- Ru3MoV2 [P4/mmm]: MACE-MPA-0 (machine-learned potential) bulk elastic modulus 231 GPa
- Li2RaGeSe4 [I-42m], (100) surface, 7.0 Å film: r²SCAN surface formation energy 0.39 J m⁻²
- α-V2Cu2O7, (010)-oriented surface, film 10.2 angstroms in thickness: r²SCAN (remark: not the ground state) maximum site-projected spin moment 0.684 Bohr magnetons
- TaCo2 [Fd-3m], Re substituting for Co, 1 in 16: optB88-vdW (remark: doubtful: it includes the strain energy of another functional's geometry) substitution energy E_sub 0.27 eV
- Sn4Cu2Pd [R-3m]: LDA mean atomic volume 19.7 Å³ per atom
- Sr2H3B5O11 [C2], substitutional F on the O site (site 6 of 6), 1 in every 22 substituted: TM (remark: doubtful) net magnetic moment of the simulation cell (spin only) 0.003 Bohr magnetons, maximum site-projected spin moment 0.000 Bohr magnetons
- GeSiCSn [I212121], neutral Si on the C site, relative to the pure elements, supercell of 32 atoms: GGA-PBEsol E_f -0.09 eV
- ScMnSi [Pnma]: GGA-PBEsol E_f -0.64 eV per atom
- HgCd2Mg3S6 [P3m1], substitutional Au on the Hg site, 1 in every 4 substituted: M06-SX (remark: doubtful) calculated widest band gap in the vicinity of the Fermi level 1.627 eV, net magnetic moment of the simulation cell (spin only) 0.000 Bohr magnetons, maximum site-projected spin moment 0.000 Bohr magnetons
- RhZnScO4 [Imma], substitutional Ru on the Rh site, 1 in every 4 substituted: PET-OMat-S+D3(BJ) (machine-learned potential) substitution energy E_sub 0.34 eV
- BiInTe2 [R3m], (11-20)-oriented surface, film 13.1 angstroms in thickness: HSE CBM depth below vacuum 3.67 eV
- Ga2NiBa [R-3m], (10-10)-oriented surface, film 3.6 angstroms in thickness: GGA-PBEsol surface formation energy 1.09 J m⁻²
- Bi4Ba3O12 [Im-3], neutral Bi-site vacancy, 38-site supercell: rev-vdW-DF2 density of electronic states g(E) within roughly 0.4 eV on either side of the Fermi level 0.631 states/eV per atom
- SnZnPSb [Cc], (010)-oriented surface, film 8.4 angstroms in thickness: r²SCAN ionisation energy 5.02 eV
- BiMnSe2Br [Pnma]: r²SCAN+rVV10 (remark: not the ground state) maximum site-projected spin moment 4.577 Bohr magnetons
- InTl4Br5 [I4/m], (100)-oriented surface, film 15.5 angstroms in thickness: HSE CBM depth below vacuum 2.84 eV
- TlNa4I5 [Immm], (010)-oriented surface, film 13.2 angstroms in thickness: MS-B86bl CBM depth below vacuum 1.86 eV
- Sb3Te2S [P-3m1], neutral Sb-site vacancy (site 2 of 3), relative to the pure elements, supercell of 48 atoms: HSE06+D3(BJ) (remark: doubtful: it includes the strain energy of another functional's geometry) E_f 1.94 eV
- Zn4AuPt3 [P4/mmm], (110)-oriented surface, film 8.1 angstroms in thickness: HISS calculated Eg 0.00 eV
- Th2NSbO [I-4m2], (100)-oriented surface, film 6.0 angstroms in thickness: r²SCAN (remark: doubtful) E_vac − EF 2.66 eV
- Pd4Au3Sn [I4/mmm], (100) surface, 10.4 Å film: r²SCAN surface formation energy 1.22 J m⁻²
- GaAlS3 [Cmc21]: HSE06+D3 calculated Eg 3.62 eV
- AlWTi2 [Fm-3m], neutral W-site vacancy, relative to the pure elements, supercell of 32 atoms: TM (remark: doubtful: it includes the strain energy of another functional's geometry) E_f 1.23 eV
- orthorhombic Cu3AsS4, substitutional Pb on the Cu site (site 1 of 2), 1 in every 12 substituted: r²SCAN+rVV10 calculated widest band gap in the vicinity of the Fermi level 0.513 eV, calculated energy of the lowest unoccupied state relative to the highest occupied state 0.000 eV; vs experiment: undoped Cu3AsS4 (Pmn21): band gap 1.24 eV